Calculated properties

ordered Mo0.5W0.5O3 (space group P4/mmm), under biaxial strain of +1% in the (001) plane by DFT-PBE → lattice constant a 5.466 Å, lattice constant c 3.821 Å, density 5.466 g/cm³, mean distance to the nearest neighbour 1.920 Å, shortest distance from O to its first shell of neighbours 1.910 Å, longest distance from O to its first shell of neighbours 1.936 Å
Ta-Nb-W compound TaNb2W3 (space group Pm) by DFT-r2SCAN → lattice constant a 3.223 Å, lattice constant b 4.571 Å, lattice constant c 7.045 Å, density 15.09 g/cm³, mean distance to the nearest neighbour 2.753 Å
α-Bi, [1-100] axis strained uniaxially by -3% by DFT-PBEsol → lattice constant a 4.433 Å, lattice constant c 11.79 Å, density 10.19 g/cm³, mean distance to the nearest neighbour 3.055 Å, shortest distance from Bi to its first shell of neighbours 3.055 Å, longest distance from Bi to its first shell of neighbours 3.450 Å; vs experiment: unstrained Bi (trigonal, R-3m): density 9.75 g/cm³ (298 K); unstrained Bi (α, rhombohedral, R-3m): a = 4.55, c = 11.862 Å (hexagonal axes)
HgZn3Se2Te2 (space group P3m1), under biaxial strain of +3% in the (0001) plane by DFT-PBE → lattice constant a 4.410 Å, lattice constant c 13.96 Å, density 5.721 g/cm³, mean distance to the nearest neighbour 2.619 Å, shortest distance from Te to its first shell of neighbours 2.675 Å, longest distance from Te to its first shell of neighbours 2.820 Å
Eu2Fe2CoGe5 (europium iron cobalt germanide) (space group Ibam) by PBE+U → lattice constant a 9.842 Å, lattice constant b 12.35 Å, lattice constant c 5.800 Å
zinc-blende AlAs (space group F-43m) by DFT-PBE → lattice constant a 5.733 Å, density 3.592 g/cm³, mean distance to the nearest neighbour 2.482 Å; vs experiment: a = 5.66 Å (cubic, single crystal, 300 K), density 3.7 g/cm³
MoP (molybdenum phosphide) (space group P-6m2), [0001] axis strained uniaxially by +0.8% by DFT-PBEsol → lattice constant a 3.201 Å, lattice constant c 3.198 Å, density 7.429 g/cm³, mean distance to the nearest neighbour 2.444 Å, shortest distance from P to its first shell of neighbours 2.444 Å, longest distance from P to its first shell of neighbours 2.444 Å; vs experiment: unstrained MoP (P-6m2): density 7.5 g/cm³; unstrained MoP (hP2, P-6m2): a = 3.23 Å
W2O3S3 (space group Cmm2), -0.5% uniaxial strain along [010] by PBE+D3(BJ) → lattice constant a 7.164 Å, lattice constant b 9.037 Å, lattice constant c 5.592 Å, density 4.696 g/cm³, mean distance to the nearest neighbour 1.985 Å, shortest distance from W to its first shell of neighbours 1.710 Å
In6PtGe2O9 (space group Fm-3m) by DFT-PBE → lattice constant a 10.22 Å, density 7.290 g/cm³, mean distance to the nearest neighbour 2.055 Å, shortest distance from O to its first shell of neighbours 1.780 Å, longest distance from O to its first shell of neighbours 2.647 Å; vs experiment: a = 10.06 Å (single crystal, diffraction)
ordered LiCl0.5I0.5 (space group R-3m), under biaxial strain of -3.6% in the (10-10) plane by DFT (LDA) → lattice constant a 3.910 Å, lattice constant c 17.95 Å, density 3.824 g/cm³, mean distance to the nearest neighbour 2.573 Å, shortest distance from Cl to its first shell of neighbours 2.501 Å, longest distance from Cl to its first shell of neighbours 2.705 Å
HfTaC2 (hafnium tantalum carbide) (space group P2/m), [100] axis strained uniaxially by +1.2% by DFT-PBE → lattice constant a 5.655 Å, lattice constant b 3.217 Å, lattice constant c 7.866 Å, density 13.35 g/cm³, mean distance to the nearest neighbour 2.269 Å, shortest distance from Hf to its first shell of neighbours 2.293 Å; vs experiment: unstrained Ta0.5Hf0.5C (alloy, rock salt, Fm-3m): density 13.6 g/cm³ (X-ray diffraction)
NbReS2Se2 (space group R3m), under biaxial strain of +2% in the (0001) plane by PBE+D3(BJ) → lattice constant a 3.385 Å, lattice constant c 34.88 Å, density 7.215 g/cm³, mean distance to the nearest neighbour 2.480 Å, shortest distance from S to its first shell of neighbours 2.407 Å, longest distance from S to its first shell of neighbours 2.469 Å
Sr4ScNbO8 (strontium scandium niobium oxide) (space group C2/m), [010] axis strained uniaxially by +1% by DFT-PBE → lattice constant a 13.37 Å, lattice constant b 4.088 Å, lattice constant c 8.107 Å, density 4.851 g/cm³, mean distance to the nearest neighbour 2.148 Å, shortest distance from Sr to its first shell of neighbours 2.396 Å
Sn2GeSiO8 (space group Pmmm), [100] axis strained uniaxially by -1.6% by DFT-PBE → lattice constant a 2.983 Å, lattice constant b 6.575 Å, lattice constant c 6.604 Å, density 5.975 g/cm³, mean distance to the nearest neighbour 1.939 Å, shortest distance from Si to its first shell of neighbours 1.876 Å
NaLiClBr (space group R3m), at 1.5 GPa by DFT-PBE → lattice constant a 3.877 Å, lattice constant c 19.23 Å, density 2.890 g/cm³, mean distance to the nearest neighbour 2.692 Å, shortest distance from Na to its first shell of neighbours 2.772 Å, longest distance from Na to its first shell of neighbours 2.903 Å
RbLaS2 (rubidium lanthanum sulfide) (space group R-3m) by DFT-PBEsol → lattice constant a 4.266 Å, lattice constant c 22.63 Å, density 4.029 g/cm³, mean distance to the nearest neighbour 3.001 Å, shortest distance from Rb to its first shell of neighbours 3.350 Å, longest distance from Rb to its first shell of neighbours 3.350 Å; vs experiment: a = 4.292, c = 22.89 Å (Guinier powder diffraction)